Calculated properties

Q: What does GGA-PBEsol give for TiTaN2 (P-3m1)?
A: The (ρλ)_avg over directions is 9.278 10⁻¹⁶ Ω m², the bulk resistivity × MFP, basal plane is 7.853 10⁻¹⁶ Ω m², the c-axis resistivity–mean free path product is 14.57 10⁻¹⁶ Ω m², the polycrystalline Poisson's ratio ν (Hill average) is 0.220, the longitudinal wave speed c_L in a polycrystal is 7.552 km s⁻¹ and the speed of sound (shear waves, polycrystal) is 4.527 km s⁻¹.

Task: estimate the GGA-PBEsol result for Y2C (R-3m) (at 4.5 GPa).
Answer: bulk resistivity × MFP, basal plane 13.74 10⁻¹⁶ Ω m² and c-axis resistivity–mean free path product 24.96 10⁻¹⁶ Ω m²

Q: What does r²SCAN give for CsCl-type AgCd?
A: The elastic constant C44 is 51.92 GPa, the direction-averaged Drude plasma frequency is 9.342 eV, the (ρλ)_avg over directions is 8.997 10⁻¹⁶ Ω m² and the polycrystalline Poisson's ratio ν (Hill average) is 0.401.

Q: What does GGA-PBEsol give for zinc-blende GaSb?
A: The Vickers hardness (empirical model) is 4.682 GPa, the longitudinal wave speed c_L in a polycrystal is 4.078 km s⁻¹, the speed of sound (shear waves, polycrystal) is 2.357 km s⁻¹ and the Θ_D (elastic) is 255.1 K.
Experiment gives it a hardness of 450 kgf/mm², or 4.41 GPa (zincblende), a longitudinal speed of sound of 4.26 km/s (298 K), a transverse speed of sound of 2.52 km/s and a Debye temperature of 266 K.

Q: What does GGA-PBEsol give for AlAg (P3m1)?
A: The ρ(300 K) is 9.0 uOhm cm.

Q: What does GGA-PBEsol give for B2AsSb (R3m)?
A: The elastic constant C13 is 39.71 GPa, the elastic constant C33 is 287.6 GPa, the elastic constant C44 is 92.05 GPa, the polycrystalline Poisson's ratio ν (Hill average) is 0.169, the Vickers hardness (empirical model) is 15.28 GPa and the longitudinal wave speed c_L in a polycrystal is 6.644 km s⁻¹.

Q: What does GGA-PBEsol give for ScGaN2 (P3m1) (at 10 GPa)?
A: The lowest ω_opt(Γ) (< 0 if imaginary) is 146.8 cm⁻¹, the lattice thermal conductivity (κ_xx + κ_yy + κ_zz)/3 at 300 K is 37.81 W m-1 K-1, the 300 K lattice thermal conductivity (LTC) transverse to the c axis is 42.57 W m-1 K-1, the lattice thermal conductivity κ_L along c at 300 K is 28.31 W m-1 K-1 and the mean κ_lat of the monoisotopic crystal at T = 300 K is 38.58 W m-1 K-1.

Q: What does GGA-PBE give for BN (F-43m) (at 8 GPa)?
A: The computed lowest direct band-gap energy E_dir is 8.899 eV.
Measurements on BN (hexagonal (layered), P63/mmc) find a smallest direct gap of 6.42 eV (film, 300 K, photocurrent excitation spectroscopy).

Q: What does DFT-LDA give for B2 PdMg (remark: doubtful)?
A: The Fermi velocity averaged over the Fermi surface is 6.487 10⁵ m/s.

Task: estimate the r²SCAN result for AuCu3-type ScIn3 (Pm-3m).
Answer: ρ(300 K) 15.7 uOhm cm

Q: What does GGA-PBEsol give for MoH2 (I4/mmm) (constrained to the TiH2 lattice)?
A: The bulk elastic modulus is 224 GPa.

Task: estimate the DFT-LDA result for sphalerite ZnTe (at 0.5 GPa).
Answer: atomic volume 26.4 A^3/atom
Measurements on ZnTe (F-43m) at ambient pressure find a volume of 28.22 Å³/atom (diffraction).

Task: estimate the PET-OMat-S (machine-learned potential) result for calcite LuBO3.
Answer: lattice thermal conductivity (κ_xx + κ_yy + κ_zz)/3 at 300 K 8.200 W m-1 K-1, 300 K lattice thermal conductivity (LTC) transverse to the c axis 7.838 W m-1 K-1, lattice thermal conductivity κ_L along c at 300 K 8.925 W m-1 K-1 and mean κ_lat of the monoisotopic crystal at T = 300 K 8.311 W m-1 K-1

Q: What does PBE0 give for CsAu3Se2 (P-3m1)?
A: The computed lowest direct band-gap energy E_dir is 3.393 eV.

Q: What does PET-OMAD-S (machine-learned potential) give for K4BeP2 (R-3m)?
A: The atomic volume is 31.3 A^3/atom.
Experiment gives K4BeP2 (R-3m) a volume of 32.36 Å³/atom (diffraction).

Task: estimate the DFT-LDA result for B2NP (Cm) (ε_[010] = +0.75%, uniaxial).
Answer: atomic volume 9.6 A^3/atom

Task: estimate the DFT-LDA result for rock-salt PbTe (Fm-3m).
Answer: shear modulus (VRH average) 31.23 GPa, Young's modulus (Voigt–Reuss–Hill average) 77.24 GPa, elastic constant C11 138.7 GPa, elastic constant C12 3.95 GPa and elastic constant C44 17.58 GPa
In experiments on it, the shear modulus is 22 GPa (cubic, polycrystal, 293 K, isotropic average from single-crystal data), the Young's modulus is 54.1 GPa (300 K, ultrasonic pulse-echo), the C11 is 107.2 GPa (single crystal, 298 K, adiabatic), the C12 is 7 GPa (single crystal, 300 K) and the C44 is 13.43 GPa (altaite, 298 K).

Task: estimate the HSE06@PBE result for SrBi2O6 (P-31m).
Answer: computed lowest direct band-gap energy E_dir 2.890 eV

Q: What does GGA-PBEsol give for Ru3Pt (P-6m2)?
A: The atomic volume is 13.8 A^3/atom.

Q: What does GGA-PBEsol give for 3C-GaP (-0.5% isotropic strain within the (001) plane)?
A: The longitudinal wave speed c_L in a polycrystal is 6.153 km s⁻¹, the speed of sound (shear waves, polycrystal) is 3.567 km s⁻¹ and the Θ_D (elastic) is 434.4 K.
When unstrained GaP (F-43m) is measured, the longitudinal speed of sound is 6.33 km/s and the transverse speed of sound is 3.75 km/s. When unstrained GaP (cubic, F-43m) is measured, the Debye temperature is 445 K (300 K).

Task: estimate the AM05 result for fcc Cu.
Answer: electronic DOS in a window of about ±0.4 eV centered on the Fermi energy 0.318 states/eV per atom

Q: What does GGA-PBEsol give for wurtzite ZnO (P63mc) (+1.2% biaxial strain in the (0001) plane)?
A: The speed of sound (shear waves, polycrystal) is 2.670 km s⁻¹ and the Θ_D (elastic) is 392.1 K.
In experiments on unstrained ZnO (P63mc), the transverse speed of sound is 2.84 km/s (Voigt-Reuss-Hill average of measured elastic constants). In experiments on unstrained ZnO (wurtzite, P63mc), the Debye temperature is 416 K (calorimetric, low-temperature limit).

Q: What does PET-MAD-S 1.6 (machine-learned potential) give for Ag (Fm-3m)?
A: The atomic volume is 17.5 A^3/atom.
Experiment gives Ag (Fm-3m) a volume of 17.05 Å³/atom (293 K, diffraction).

Task: estimate the GGA-PBEsol result for RuCuAl (I4mm).
Answer: elastic constant C13 171.2 GPa, elastic constant C33 230.1 GPa, elastic constant C44 115.5 GPa, direction-averaged Drude plasma frequency 4.780 eV, Drude ħω_p (ab-plane component) 5.054 eV and intraband plasma energy for polarisation parallel to the c axis 4.180 eV

Task: estimate the PET-OMat-S (machine-learned potential) result for MgZnSe2 (P3m1).
Answer: lowest ω_opt(Γ) (< 0 if imaginary) 53.24 cm⁻¹, lattice thermal conductivity (κ_xx + κ_yy + κ_zz)/3 at 300 K 11.15 W m-1 K-1, 300 K lattice thermal conductivity (LTC) transverse to the c axis 11.58 W m-1 K-1, lattice thermal conductivity κ_L along c at 300 K 10.28 W m-1 K-1 and mean κ_lat of the monoisotopic crystal at T = 300 K 11.80 W m-1 K-1

Q: What does rSCAN give for LaNi2Si2 (I4/mmm)?
A: The electronic DOS in a window of about ±0.2 eV centered on the Fermi energy is 0.736 states/eV per atom.

Q: What does WC give for rock-salt SrTe (Fm-3m) (+2.4% biaxial strain in the (111) plane)?
A: The computed band gap is 1.49 eV.
In experiments on unstrained SrTe (Fm-3m), the smallest direct gap is 3.6 eV (optical spectroscopy).

Q: What does EAM (force field) give for Ti2CuAl (I4/mmm)?
A: The bulk elastic modulus is 102 GPa.

Task: estimate the r²SCAN result for Li2ZrN2 (P-3m1).
Answer: directional harmonic mean hole mass ⟨1/m_h*⟩⁻¹ 0.521 m_e

Q: What does GGA-PBEsol give for Sr2NI (R-3m)?
A: The a-axis length is 3.964 Å, the lattice parameter c is 23.07 Å, the crystallographic density D_x is 5.016 g/cc and the average nearest-neighbour interatomic distance is 2.833 Å.
In the lab, it shows a = 4.01 Å (powder diffraction).

Task: estimate the BLYP result for Ta2RuPt (I4/mmm).
Answer: atomic volume 16.8 A^3/atom

Q: What does DFT-LDA give for NbIr (Pmma)?
A: The atomic volume is 15.3 A^3/atom.
In the lab, NbIr (P4/mmm) shows a volume of 15.68 Å³/atom (diffraction).